First-principles data

According to r2SCAN+rVV10, FeNi7B4 in Cmm2 has a net magnetization of 0.24 Bohr magnetons per atom. According to r²SCAN, ZrCoCu4 in F-43m has a net magnetization of 0.20 Bohr magnetons per atom. According to DFT-LDA, L12 Fe3Pt in Pm-3m (under biaxial strain of +0.5% in the (111) plane) has a net magnetization of 1.99 Bohr magnetons per atom. In the lab, unstrained Fe0.75Pt0.25 (Pm-3m) shows a saturation moment per atom of 2.15 μB. According to rMS-RPBEl, CoZrO3 in R-3 has a net magnetization of 0.60 Bohr magnetons per atom. At the vdW-DF-cx level, SrCoCuZn in R3m shows a net magnetization of 0.12 Bohr magnetons per atom. At the WC level, manganese tetraboride in Immm (↑↑↓) shows a net magnetization of 0.04 Bohr magnetons per atom. According to N12, MoMnCo6 in P-6m2 has a net magnetization of 0.52 Bohr magnetons per atom. At the GGA-PBEsol level, Gd3Pd3AlGa2 in Amm2 (at the lattice parameters of Gd3Ni3AlGa2) shows a net magnetization of 2.37 Bohr magnetons per atom. At the GGA-PBEsol level, Sc2Ni11AuIn2 in I4/mmm shows a net magnetization of 0.08 Bohr magnetons per atom. According to r2SCAN-L, gadolinium cuprate in I4/mmm (under 8 GPa) has a net magnetization of 1.99 Bohr magnetons per atom. According to GAM, barium iron tantalate in P4/mmm (under biaxial strain of -0.8% in the (001) plane) (remark: not the ground state) has a net magnetization of 0.46 Bohr magnetons per atom. According to HSE, WPt2Co in Cmcm (under 6 GPa) has a net magnetization of 0.69 Bohr magnetons per atom. According to GGA-PBEsol, rock-salt plutonium monoantimonide ((001) in-plane biaxial strain of +2.25%, no out-of-plane cell relaxation) has a net magnetization of 2.51 Bohr magnetons per atom. Measurements on unstrained PuSb (Fm-3m) find a saturation moment per atom of 0.34 μB (single crystal, 5 K, SQUID magnetization). At the DFT-LDA level, Na2FeGeS4 in C2 (FM configuration) shows a net magnetization of 0.50 Bohr magnetons per atom. At the GGA-PBEsol level, Na2US3 in C2/m shows a net magnetization of 0.33 Bohr magnetons per atom. According to r2SCAN-L, FeCo4Cu3 in Pmmm (under biaxial strain of +1% in the (100) plane) has a net magnetization of 1.19 Bohr magnetons per atom. At the r²SCAN level, Y2Mn3CoPb4 in P-4m2 (remark: not the ground state; doubtful: two programs disagree under PBEsol) shows a net magnetization of 1.35 Bohr magnetons per atom. According to GGA-PBEsol, MoCo7 in Pmmm has a net magnetization of 1.09 Bohr magnetons per atom. According to r²SCAN, Mn3Pt2Fe3 in R-3m (under 1.5 GPa) (remark: not the ground state) has a net magnetization of 2.58 Bohr magnetons per atom. At the optPBE-vdW level, AgCu4CoSn2 in Pmm2 (under biaxial strain of -1% in the (010) plane) (remark: doubtful) shows a net magnetization of 0.10 Bohr magnetons per atom. At the r²SCAN level, MgVO3 in Cmcm (under biaxial strain of -3% in the (010) plane) shows a net magnetization of 0.20 Bohr magnetons per atom. At the GGA-PBEsol level, MnFe4Pt2Ni in P2/m (P2/m atomic arrangement) (remark: doubtful: it relaxed to a cell whose proportions differ from the given one's by over 8%) shows a net magnetization of 1.81 Bohr magnetons per atom. At the r²SCAN level, MgBeMn2Te4 in Cm (uniaxial strain ε = +4.5% along [010]) shows a net magnetization of 0.00 Bohr magnetons per atom. According to r2SCAN+SOC, praseodymium oxyselenide in P-3m1 (at the lattice parameters of Pr2O2S) has a net magnetization of 0.80 Bohr magnetons per atom.